{"formula": "SnGe4STe4(010) slab", "sg": "Cm", "case": "d_slab = 8.4 Å", "xc": "PBE", "E_surf [J/m2]": 0.19}
{"formula": "GeSb2S2Te2", "sg": "R3m", "case": "Si substituting for Sb (next to 3 S and 3 Te), 1 in 8", "xc": "PET-OMat-S (machine-learned potential)", "remark": "doubtful: it includes the strain energy of another functional's geometry", "ΔE_sub [eV]": -0.08}
{"formula": "orthorhombic zinc germanium nitride", "sg": "Pna2_1", "measured": "volume 11.40 Å³/atom (diffraction)", "xc": "MACE-MPA-0 (machine-learned potential)", "volume per atom [Å³ per atom]": 11.8}
{"formula": "Na2S", "sg": "Pnma", "case": "Cd substituting for Na (3-fold site), 1 in 16", "xc": "PBE", "remark": "doubtful: it includes the strain energy of another functional's geometry", "ΔE_sub [eV]": 1.99}
{"formula": "ordered SiAs0.5P0.5", "case": "neutral v_As (site 3 of 3) in a sheet, 36-atom simulation cell", "xc": "HSE03", "remark": "doubtful", "ionization potential (IP) [eV]": 5.24}
{"formula": "bcc chromium(001) slab", "case": "d_slab = 9.8 Å", "xc": "PBEsol", "remark": "doubtful", "avg. NN distance rNN [Å]": 2.402, "film thickness (nucleus to nucleus) [Å]": 8.325, "smallest interatomic separation [Å]": 2.380}
{"formula": "ZnZr2PdIn", "sg": "Cmmm", "xc": "PBE", "ρ_calc [g/cm3]": 7.961, "avg. NN distance rNN [Å]": 2.736, "a-axis lattice constant [Å]": 10.53, "b-axis lattice constant [Å]": 10.68, "c [Å]": 3.481, "mean separation ⟨d⟩ between palladium and its 9 closest neighbors [Å]": 2.827}
{"formula": "B1 indium phosphide", "case": "Si_P, substituted fraction x = 1/16", "xc": "PBEsol", "remark": "doubtful", "DOS within ~0.4 eV of EF [states/eV per atom]": 0.494}
{"formula": "Bi2Te2S", "case": "2D sheet", "xc": "PBE0@PBE", "ionization potential (IP) [eV]": 6.43}
{"formula": "Ga3Te2Se", "case": "2D sheet", "xc": "LDA", "remark": "doubtful: it includes the strain energy of another functional's geometry", "E_form [eV atom⁻¹]": -0.33}
{"formula": "TiNbRu4Al2", "sg": "R-3m", "case": "Hf_Nb, substituted fraction x = 1/4", "xc": "PBEsol", "remark": "doubtful", "DOS within ~0.4 eV of EF [states/eV per atom]": 0.543}
{"formula": "fluorite-type cobalt disilicide(111) slab", "case": "d_slab = 9.2 Å", "xc": "PBEsol", "avg. NN distance rNN [Å]": 2.294, "film thickness (nucleus to nucleus) [Å]": 7.624, "smallest interatomic separation [Å]": 2.279}